HSE06 hybrid DFT gives CaTe [Pm-3m] a calculated direct gap Eg^dir of 0.37 eV and a calculated fundamental gap including spin–orbit effects of 0.36 eV. In experiments on CaTe (Fm-3m), the optical gap is 4.1 eV.